TiPd in P4/nmm, lattice fixed to that of TiAu by r2SCAN meta-GGA => density of states within about 0.2 eV of the Fermi level 1.066 states/eV per atom, mean Fermi velocity 2.630 10⁵ m/s
AlCo3 in Pm-3m, +1.5% equibiaxial strain in (001) by DFT (PBEsol) => orbital moment of the most magnetic element 0.084 μB, energy relative to the unstrained cell 0.758 meV/atom, mean in-plane stress, positive in tension 0.519 GPa
Sn3GeSi2 in C2221 by SCAN => mean electron effective mass 0.02 m_e
C7H4Cl2Se in P21/m by rVV10 => volume 13 Å³/atom
Sn2TiTe6 in C2/m by HSE06+D3(BJ) (remark: doubtful: it includes the strain energy of another functional's geometry) => formation energy -0.3 eV/atom
LaBiO3 in C2/m by HSE06 hybrid DFT => density 7.183 g/cm³, mean distance to the nearest neighbour 2.229 Å, lattice constant a 12.89 Å, lattice constant b 4.112 Å, lattice constant c 7.004 Å, β of the conventional cell 99.50 °
C24H18NPS in P-1, under 1 GPa by HSE06+D3(BJ) => computed smallest direct gap 3.648 eV, hole mass (harmonic mean over directions) 3.893 m_e
strontium hydride fluoride in P4/nmm by r2SCAN meta-GGA => formation energy -2.4 eV/atom
RuFe2AlC in P4/mmm, ↑↑↓ by r2SCAN meta-GGA => density of states within about 0.4 eV of the Fermi level 0.573 states/eV per atom, spin polarisation near the Fermi level -6.04 %, largest spin moment on one atom 2.233 μB
UGe3 in Pm-3m by DFT (PBEsol) => density 10.65 g/cm³, mean distance to the nearest neighbour 2.929 Å, lattice constant a 4.142 Å, mean distance from the Ge site to its 12 nearest neighbours 2.929 Å; vs measured: density = 10.245 g/cm³ (Cu3Au type, X-ray), a = 4.206 Å
Hf2Ti3Fe in R-3m by MACE-MPA-0 (machine-learned potential) (remark: without LO-TO splitting) => highest zone-center phonon frequency 253 cm-1
Ca6Fe2O in Fm-3m by HSE06 hybrid DFT => net magnetic moment 0.6 μB/atom
CaMg5Se6 in C2/m, +0.8% equibiaxial strain in (100) by HSE06 hybrid DFT => longest distance from Se to its first shell of neighbours 2.894 Å, strain normal to the (100) plane -0.479 %
La4PTe2O in P2/m by r2SCAN meta-GGA => elastic Debye temperature 270.8 K
BaCrSe3 in Pm-3m by PET-OMat-S (machine-learned potential) (remark: not the ground state) => lowest optical phonon at the zone centre (negative if imaginary) -117.2 cm⁻¹
KClF6 in R-3m, +0.8% equibiaxial strain in (11-20) by BLYP+D3 => computed smallest direct gap 2.768 eV